With r²SCAN, we obtain for InCu2Sn in #187 (at the lattice parameters of AgCu2Sn) an intrinsic resistivity at 300 K of 6.0 micro-ohm cm.

With PBEsol, we obtain for AlB2-type ScB2 in P6/mmm (at 10 GPa) a bulk modulus K of 238 GPa. Experiment gives ScB2 (P6/mmm) a bulk modulus of 196 GPa (powder, high-pressure X-ray diffraction).

Calculations on NaNCO in #160 (ε_biax = +0.75% in the (0001) plane) with PBEsol yield a min. optical phonon freq. at Γ (imag. as negative) of 116.5 cm-1.

Calculations on wurtzite GaN in P63mc (-2.25% biaxial strain in the (0001) plane) with LDA yield a strain energy Es of 16.37 meV per atom and an avg. in-plane stress (+ = tension) of -10.87 GPa.